Computed values

DFT (PBEsol) gives Sn$_2$GeSiO$_8$ (Cmm2) a lattice constant a of 6.407 Å, a lattice parameter b of 6.424 Å, a c-axis lattice parameter of 6.022 Å, a density of 6.245 g cm⁻³ and an average distance from each atom to its closest neighbor of 1.878 Å.

DFT (PBE) gives HfZrVN$_3$ (P$\bar{3}$m1) a density of 9.194 g cm⁻³, an average distance from each atom to its closest neighbor of 2.201 Å, a lattice constant a of 3.167 Å, a c-axis lattice parameter of 15.08 Å and a mean V-site bond distance (CN = 6) of 2.143 Å.

SevenNet-0 (machine-learned potential) predicts that MgSiO$_3$ (C2/m) (ε_[010] = +1.5%, uniaxial) has a cell volume per atom of 10.4 A^3/atom. When unstrained MgSiO3 (Pbca) is measured, the volume is 10.42 Å³/atom (diffraction).

MACE-MPA-0 (machine-learned potential) gives KLaSn$_2$O$_6$ (P4/mmm) (biaxially strained by +0.8% in the (100) plane) an E(ε) − E(0) of 1.681 meV/atom and a mean in-plane normal stress in the tension-positive convention of 2.387 GPa.